First-principles data

Calculations on manganese monoantimonide (space group P6_3/mmc, no. 194) with PET-OMat-S (machine-learned potential) yield a cell volume per atom of 20.1 Å³/atom. Experimentally, MnSb (P63/mmc) has a volume of 21.42 Å³/atom (diffraction).
With HSE06@PBE, we obtain for a (110)-oriented surface of zinc blende carborundum (10.9 Å film, hydrogen-capped) an electron affinity χ of 2.90 eV.
Calculations on Sb substituting for Bi (Sb_Bi) in KBi2 (space group Fd-3m, no. 227) (1 in 16) with DFT (r2SCAN) yield an energy of substitution of 0.05 eV.
With hybrid DFT (HSE06), we obtain for Mg substituting for Zn (Mg_Zn) in ordered Zn0.25Cd0.75O (space group P-43m, no. 215) (1 in 4) a calculated widest gap in the density of states around EF of 1.352 eV and a calculated occupied-unoccupied gap of 1.352 eV. In the lab, undoped Zn0.25Cd0.75O (alloy, Fm-3m) shows an optical gap of 2.8 eV.
With DFT-PBEsol, we obtain for the (010) surface of BiInS3 (space group P21/m) (3.9 Å film) an avg. NN distance rNN of 2.485 Å, a film thickness measured between the outermost atomic centers of 2.881 Å and a closest atom–atom distance of 2.440 Å.
With DFT-PBEsol, we obtain for B substituting for C (B_C) in NbMoCN (space group P3m1, no. 156) (1 in 9) a unit cell dimension a of 2.910 Å, a c-axis lattice parameter of 5.752 Å, a mean dopant–neighbour distance over the 6 closest atoms of 2.241 Å and a lattice volume change on a per-atom basis of 0.602 %.
Calculations on a sheet of Sn2ZnO3 (space group P2_1/m, no. 11) (2 layers) with PBE+D3(BJ) yield an electron affinity χ of 3.29 eV.
Calculations on AlSnN2Br (space group I-4m2, no. 119) with PET-OMAD-S (machine-learned potential) yield a lowest zone-centre optic mode frequency (negative when imaginary) of 85.03 cm⁻¹.
Calculations on a (001)-oriented surface of ceric oxide (space group I4_1/amd, no. 141) (5.9 Å film) with DFT-PBE yield a surface energy γ of 0.73 J m⁻². Experimentally, CeO2 (Fm-3m) has a mean surface energy of 0.86 J/m² (surface enthalpy, hydrated surface, averaged over facets, calorimetry on nanoparticles).
With PBE0@PBE, we obtain for magnesium ditantalate (space group P4_2/mnm, no. 136) a calculated E_gap of 5.44 eV. In experiments on it, the band gap is 4.28 eV (absorption edge in optical transmission).
Calculations on a sheet of WSeTe (space group P6_3mc, no. 186) (3 layers) with r2SCAN+rVV10 (remark: doubtful) yield an electron affinity χ of 3.23 eV.
With DFT-PBEsol, we obtain for a (0001)-oriented surface of low quartz (silicon(IV) oxide) (9.1 Å film) a calculated minimum direct band gap of 3.726 eV. In experiments on bulk SiO2 (P42/mnm), the optical gap is 8.75 eV (single crystal, 290 K, optical absorption threshold).
With DFT (r2SCAN), we obtain for Se substituting for Sb (Se_Sb) (site 1 of 3) in Ga2Al4As3Sb3 (space group Cm, no. 8) (11.1% Se) a unit cell dimension a of 18.11 Å, a cell length b of 4.187 Å, a c-axis lattice parameter of 8.366 Å, a mean dopant–neighbour distance over the 4 closest atoms of 2.575 Å and a lattice volume change on a per-atom basis of -0.768 %.
With DFT-PBEsol, we obtain for the (100) surface of Hf2Ag (space group I4/mmm) (6.4 Å film) (remark: doubtful: it includes the strain energy of another functional's geometry) a surface energy γ of 2.22 J m⁻².
Calculations on N substituting for O (N_O) (site 4 of 4) in ordered Sn0.25Si0.75O2 (space group P2/m, no. 10) (6.25% N) with HSE06@PBE yield a calculated occupied-unoccupied gap of 2.056 eV, a M_tot per cell of 1 Bohr magnetons and a highest spin magnetic moment among all atomic sites of 0.278 Bohr magnetons.
Calculations on a sheet of Sb2SeTe2 (space group R3m, no. 160) (2 layers) with hybrid DFT (HSE06) yield a calculated E_gap of 0.57 eV. As measured, bulk Sb2SeTe2 (R-3m) has a band gap of 0.34 eV (296 K, optical transmission).
With DFT-PBEsol, we obtain for a (110)-oriented surface of AlRhCo2 (space group Pmmm, no. 47) (4.2 Å film) a surface energy γ of 1.85 J m⁻².
With PBE+D3, we obtain for a sheet of HgGeBr3Cl3 (remark: doubtful: it includes the strain energy of another functional's geometry) a formation energy from the elements of -0.63 eV/atom.
With DFT-PBE, we obtain for Te substituting for I (Te_I) in ordered Rb0.75Cs0.25Cl0.75I0.25 (space group Pm-3m, no. 221) (1 in 4) a M_tot per cell of 0.998 Bohr magnetons and a highest spin magnetic moment among all atomic sites of 0.419 Bohr magnetons.
With DFT-PBE, we obtain for Ti2AgCu (space group P4mm, no. 99) (remark: doubtful: it includes the strain energy of another functional's geometry) a formation energy from the elements of -0.07 eV/atom.
With HSE03, we obtain for the (010) surface of GeSi2N4 (space group P21/m) (4.4 Å film) an electron affinity χ of 4.93 eV.
Calculations on wurtzite ZnO (space group P63mc) with HSE06@PBE yield a calculated E_gap of 2.44 eV. When it is measured, the band gap is 3.37 eV (wurtzite, bulk).
Calculations on iridium monosilicide (space group P2_13, no. 198) with SevenNet-l3i5 (machine-learned potential) yield a formation energy from the elements of -0.60 eV/atom. Experimentally, IrSi (Pnma) has a formation enthalpy of -134 kJ/mol (298 K).
Calculations on CsCl-type PdAl with optB88-vdW yield a D(E) averaged from about 0.2 eV below to about 0.2 eV above EF of 0.303 states/eV per atom and an average vF of 10.93 10⁵ m/s.